Compound	Symmetry	System	Theory	Remark	Index of refraction n at a wavelength of 589 nm accounting for electron-hole attraction	measured
tetragonal CaMgS₂	P4/mmm	-	HSE06+BSE	-	2.550	-
GaAl2N3	I-4m2	-	HSE06+BSE	-	2.290	GaAl2N3 (alloy, P63mc): refractive index = 2.176 (film, in the basal plane, prism coupling at 632.8 nm)
hexagonal CsLiS	P6₃/mmc	-	HSE06+BSE	-	2.221	-
CaIrO3-type MgGeO₃	-	+2% biaxial strain in the (010) plane	HSE06+BSE	-	1.957	unstrained MgGeO3 (phase not stated): refractive index = 1.755 (at 589 nm, middle principal value)
trigonal BaSr₂ZnSi₂O₈	P3̄m1	-	HSE06+BSE	-	1.851	-
Mg7ZnO8	Cmmm	-	HSE06+BSE	-	1.832	-
tetragonal ordered Mg₀.₅Zn₀.₅O	I4₁/amd	-2.25% biaxial strain in the (001) plane	G0W0+BSE	-	1.931	-
rhombohedral Ra₂LaSbO₆	R3̄	+1.5% uniaxial strain along [11-20]	HSE06+BSE	-	2.129	-
rhombohedral Mg₂NCl	R3̄m	-	HSE06+BSE	-	2.260	-
rhombohedral PbLa₂SnO₆	R3	-	HSE06+BSE	-	2.348	-
orthorhombic BeSiN₂	Pna2₁	-	G0W0+BSE	-	2.116	-
K2NiF4-type Ca₂SiO₄	-	+4.5% shear strain between [001] and [100]	HSE06+BSE	-	1.967	unstrained Ca2SiO4 (larnite): refractive index = 1.715 (at 589 nm, single tabulated value)
trigonal SnO₂	P3₂21	-	HSE06+BSE	-	2.174	SnO2 (cassiterite, P42/mnm): refractive index = 2.045 (single crystal, at 589 nm, mean of principal indices)
monoclinic MgHfO₃	C2/m	-	HSE06+BSE	-	2.035	-
rhombohedral CaMgSe₂	R3̄m	-	HSE06+BSE	-	2.603	-
tetragonal Cs₂CaBr₂I₂	I4/mmm	-	HSE06+BSE	-	1.952	-
orthorhombic BeZn₂S₃	Imm2	at 3 GPa	HSE06+BSE	-	2.606	-
ReO3-type ScF₃	-	-	G0W0+BSE	doubtful: the result may have an error that comes from the set-up or the analysis	1.417	refractive index = 1.401 (at 589 nm)
rhombohedral Zn₂BiSbO₆	R3̄	-	HSE06+BSE	-	2.314	-
tetragonal Ba₂GeSiN₄	I4̄	-	HSE06+BSE	-	2.507	-
hexagonal BaInBO₃F₂	P6₃/m	-	HSE06+BSE	-	1.823	-
orthorhombic ZnSiN2	Pna21	+1% biaxial strain in the (001) plane, other dimensions held	HSE06+BSE	-	2.307	ZnSiN2 (Pna21): refractive index = 2.179 (film, at 676.4 nm, in the basal plane, TE min guided mode, assumed to be n_x)
hexagonal CsY₂TlSe₄	P6̄m2	-	HSE06+BSE	-	2.815	-
tetragonal BaAcO₂I	I4mm	-	HSE06+BSE	-	2.178	-